Cu<sub>3</sub>Mg<sub>2</sub>Si in P6<sub>3</sub>/mmc; DFT (r2SCAN); calculated electronic band gap 0.00 eV
NaSbP2S6 in P21; hybrid DFT (HSE06); calculated electronic band gap 3.05 eV
AgBaSeF in P4/nmm; G0W0 with spin-orbit coupling; calculated electronic band gap 2.58 eV
Mo<sub>3</sub>Hg<sub>2</sub>Te<sub>3</sub> in P-6m2; r2SCAN+rVV10; calculated electronic band gap 0.00 eV
HgSrAs<sub>2</sub>O<sub>7</sub> in P-1; hybrid DFT (HSE06); calculated electronic band gap 3.20 eV
BaH2 in Pnma; hybrid DFT (HSE06); calculated electronic band gap 3.79 eV
BeBaS<sub>2</sub> in I-4m2; r2SCAN+rVV10; calculated electronic band gap 1.68 eV
HfSeS in P-3m1; hybrid DFT (HSE06); calculated electronic band gap 1.04 eV
digallium pentatelluride in I4/m; hybrid DFT (HSE06); calculated electronic band gap 1.51 eV; vs lab value: Ga2Te5 (I4/m): smallest direct gap = 1.36 eV (film, optical absorption corrected for scattering)
ScZnKSe<sub>3</sub> in Cmcm; hybrid DFT (HSE06); calculated electronic band gap 2.56 eV
Na<sub>3</sub>HO in R3c; hybrid DFT (HSE06); calculated electronic band gap 3.90 eV
matlockite-type lead fluorobromide; hybrid DFT (HSE06); calculated electronic band gap 3.59 eV
manganese iodide in I-42d; r2SCAN+rVV10; calculated electronic band gap 2.94 eV; vs lab value: MnI2 (P-3m1): band gap = 4.4 eV (film, 1 layer, scanning tunnelling microscopy and spectroscopy)
thorium(IV) nitride in R-3m; r2SCAN+rVV10; calculated electronic band gap 1.73 eV; vs lab value: band gap = 1.7 eV
CdKBS<sub>3</sub> in P1; DFT (r2SCAN); calculated electronic band gap 2.55 eV
Rh<sub>2</sub>CaO<sub>4</sub> in P2/m; GW (G0W0@r2SCAN); calculated electronic band gap 2.63 eV
LuNaKF<sub>5</sub> in P-1; hybrid DFT (HSE06); calculated electronic band gap 8.70 eV
tungsten dioxydiiodide in C2/c; hybrid DFT (HSE06); calculated electronic band gap 0.40 eV
niobium(V) oxide in I4<sub>1</sub>/amd; DFT (r2SCAN); calculated electronic band gap 2.09 eV; vs lab value: Nb2O5 (phase not stated): band gap = 3.4 eV (approximate)
ThBeB<sub>2</sub>O<sub>6</sub> in Pca2<sub>1</sub>; DFT (r2SCAN); calculated electronic band gap 4.95 eV
Ti<sub>6</sub>C<sub>3</sub>O<sub>4</sub> in R-3m; r2SCAN+rVV10; calculated electronic band gap 0.00 eV
AlPmSr<sub>2</sub>O<sub>5</sub> in P4mm; hybrid DFT (HSE06) (remark: 4f levels left out); calculated electronic band gap 4.66 eV
NaGeAs in R3m; hybrid DFT (HSE06); calculated electronic band gap 0.78 eV
NH<sub>4</sub>InBr<sub>2</sub> in F-43m; hybrid DFT (HSE06); calculated electronic band gap 3.56 eV